DFT results

Calculations on ScZrTi2P2 (I4mm) with r2SCAN yield a volume of 16.5 Å³ per atom.
Calculations on IrPb (Cmcm) with OFR2 yield a volume of 20.7 Å³ per atom. Experiment gives IrPb (P63/mmc) a volume of 19.21 Å³/atom (diffraction).
Calculations on Ce₂BiO₂ (I4/mmm) with PBEsol yield a volume of 20.2 Å³ per atom. Experimentally, Ce2BiO2 (I4/mmm) has a volume of 22.35 Å³/atom (diffraction).
Calculations on Ba₂FeLi (R3m) with MACE-MPA-0 (machine-learned potential) yield a volume of 39.4 Å³ per atom.
With HSE06, we obtain for RbBrF₂ (P6₃/mmc) (-1% isotropic strain within the (0001) plane) a volume of 27.7 Å³ per atom.
With PET-OMAD-S (machine-learned potential), we obtain for LiBeP (F-43m) a volume of 12.7 Å³ per atom. In experiments on LiBeP (P4/nmm), the volume is 13.15 Å³/atom (diffraction).
With GFN1-xTB (tight binding), we obtain for nickel disilicide (NiSi₂) (Fm-3m) (+1% uniaxial strain parallel to [110]) a volume of 15.0 Å³ per atom. When unstrained NiSi2 (Fm-3m) is measured, the volume is 13.17 Å³/atom (diffraction).
Calculations on Hg3SSe2 (P3m1) (-1.6% uniaxial strain along [11-20]) with PBEsol yield a volume of 27.5 Å³ per atom.